WMo3S8 (Cm), sheet, 1 layer / r2SCAN+rVV10 (remark: doubtful: it includes the strain energy of another functional's geometry) / enthalpy of formation -0.97 eV atom⁻¹
Bi3SbS2Te2Se2 (Cm) / r2SCAN+D3(BJ) / enthalpy of formation -0.36 eV atom⁻¹
ordered Hf0.5Ti0.5S2 (P21212, orthorhombic) / SevenNet-l3i5 (machine-learned potential) / enthalpy of formation -1.30 eV atom⁻¹
ordered Ba0.5Sr0.5HfO3 (P4/mmm, tetragonal) / DFT (r2SCAN) (remark: doubtful: it includes the strain energy of another functional's geometry) / enthalpy of formation -3.72 eV atom⁻¹
ordered CdAs0.5P1.5 (C2, monoclinic) / DFT (r2SCAN) / enthalpy of formation -0.16 eV atom⁻¹
Mg6P3As (R-3m) / DFT-PBE (remark: doubtful: it includes the strain energy of another functional's geometry) / enthalpy of formation -0.44 eV atom⁻¹
TiMo4 (I4/m, tetragonal) / PET-OMat-S (machine-learned potential) / enthalpy of formation -0.12 eV atom⁻¹
Ir2ZnSi2 (P-3m1, trigonal) / DFT-PBE / enthalpy of formation -0.43 eV atom⁻¹
ordered Sn0.375Si0.25Ge0.375 (Cm, monoclinic) / PET-MAD-S 1.6 (machine-learned potential) / enthalpy of formation 0.15 eV atom⁻¹
pyrochlore-type La2Zr2O7 / DFT-PBEsol (remark: doubtful: it includes the strain energy of another functional's geometry) / enthalpy of formation -3.61 eV atom⁻¹ [experimental value: formation enthalpy -4102 kJ/mol (powder, 298 K, high-temperature oxide melt drop solution calorimetry)]
ordered W0.5Mo0.5Te2 (C2/m, monoclinic), 2D sheet, 1L / PET-OMat-S (machine-learned potential) (remark: doubtful: it includes the strain energy of another functional's geometry) / enthalpy of formation -0.18 eV atom⁻¹
ordered SnSe0.75S1.25 (Cm, monoclinic), 2D sheet, 1L / PBE+D3(BJ) / enthalpy of formation -0.40 eV atom⁻¹